First-principles data

PBE run on rhombohedral ordered ZnSn0.5Si0.5O3 (R3) finished: formation energy from the elements = -1.76 eV/atom
vdW-DF-C09 run on monoclinic ordered Sn0.25Si0.75O2 (C2/m) finished: cell volume per atom = 9.0 Å3/atom
PBEsol run on rhombohedral Co3 Cu3 Sn2 (R3m) finished: lattice parameter a = 4.173 Å, c lattice constant = 20.77 Å, ρ_calc = 9.622 g/cm3, ⟨d_NN⟩ = 2.531 Å
EAM (force field) run on trigonal ordered W0.5Mo0.5Al5 (P312), +2% biaxial strain in the (0001) plane finished: elastic strain energy = 4.454 meV atom⁻¹, average in-plane normal stress (+ tensile, − compressive) = 1.853 GPa
LDA run on orthorhombic HfSiO4 (hafnium silicate) (Cmmm) finished: calculated energy gap = 1.68 eV; vs lab value: HfSiO4 (amorphous): band gap 6.0 eV
LDA run on MgNi2Sn (Fm-3m) finished: elastic tensor component C44 = 97.63 GPa, Poisson's ratio (Voigt–Reuss–Hill average) = 0.321, aggregate compressional wave velocity V_P = 5.340 km s⁻¹, transverse elastic wave velocity in the polycrystal = 2.743 km s⁻¹, Debye temperature (elastic) = 381.9 K
PBE run on cubic ordered LuSb0.75P0.25 (Pm-3m) (remark: doubtful) finished: bulk modulus K = 67 GPa
PBE run on eta2-AlCu finished: lattice parameter a = 12.11 Å, unit cell dimension b = 4.101 Å, c lattice constant = 6.926 Å, ρ_calc = 5.318 g/cm3, ⟨d_NN⟩ = 2.474 Å, β angle of the conventional unit cell = 124.7 deg; vs lab value: density 5.31 g/cm³ (η)
PBEsol run on cubic Fe1 La1 Na1 O6 Ta1 (F-43m) (remark: doubtful) finished: N(E) within ~0.2 eV of E_F = 0.223 states/eV per atom, spin polarization ratio near the Fermi energy = 8.68 %, largest local spin magnetic moment μ_spin = 3.635 Bohr magnetons
r2SCAN run on monoclinic O5 Ta1 V1 (P2_1/m) finished: lattice parameter a = 3.916 Å, unit cell dimension b = 3.722 Å, c lattice constant = 12.40 Å, ρ_calc = 5.731 g/cm3, ⟨d_NN⟩ = 1.796 Å, β angle of the conventional unit cell = 90.08 deg
r2SCAN run on Pb2SbCl (P3m1) finished: CBM effective mass = 0.36 mₑ
r2SCAN run on tetragonal Au1 Bi1 Cs2 I6 (P4/mmm), on the lattice of Cs2AuInI6 finished: calculated energy gap = 0.00 eV
HSE06 run on trigonal ordered TiS1.5Se0.5 (P3m1), on the lattice of Hf2S3Se finished: calculated energy gap = 0.66 eV
PBEsol run on SnGe2SiO8 (Cmmm), -1.5% uniaxial strain along [100], other dimensions held finished: lowest zone-centre optic mode frequency (negative when imaginary) = 141.7 cm⁻¹, average high-frequency dielectric constant = 4.183, isotropically averaged refractive index n(λ → ∞) = 2.045
PET-OMAD-S (machine-learned potential) run on rhombohedral Hf1 N4 Ta3 (R-3m) finished: cell volume per atom = 10.6 Å3/atom
LDA run on trigonal C4 Pd1 Pt1 Rb4 (P-3m1) finished: calculated E_g (direct) = 1.260 eV
GFN1-xTB (tight binding) run on wurtzite indium phosphide (P6_3mc) finished: elastic tensor component C44 = 20.30 GPa
r2SCAN run on hexagonal Ag1 Ga4 (P-6m2) finished: N(E) within ~0.2 eV of E_F = 0.308 states/eV per atom
PBEsol run on wurtzite cadmium sulfide, -1% uniaxial strain along [11-20] (remark: without LO-TO splitting) finished: highest phonon wavenumber at q = 0 (without LO–TO splitting) = 297 cm⁻¹; vs lab value: CdS (F-43m): highest zone-centre phonon 246 cm⁻¹ (film, 4.1 nm, 100 K, in situ resonant Raman)
GFN1-xTB (tight binding) run on hexagonal S1 Se1 Zr1 (P-6m2) (remark: doubtful: it relaxed to a cell whose proportions differ from the given one's by over 8%) finished: cell volume per atom = 22.4 Å3/atom
PBEsol run on tetragonal Li2 Nb1 O7 Sr1 Ta1 (I4mm) finished: cell volume per atom = 11.7 Å3/atom
PW91 run on cubic Ba2 Ir1 O6 Sr1 (Fm-3m) finished: largest local spin magnetic moment μ_spin = 1.449 Bohr magnetons
PBE+D3(BJ) run on W4SeS7 (Cm), -0.8% biaxial strain in the (100) plane (remark: doubtful) finished: CBM effective mass = 0.47 mₑ
r2SCAN run on monoclinic Na2 Ni1 O2 (P2_1/m) (remark: doubtful: it includes the strain energy of another functional's geometry) finished: energy per atom referenced to the P-3m1 structure = -229.9 meV atom⁻¹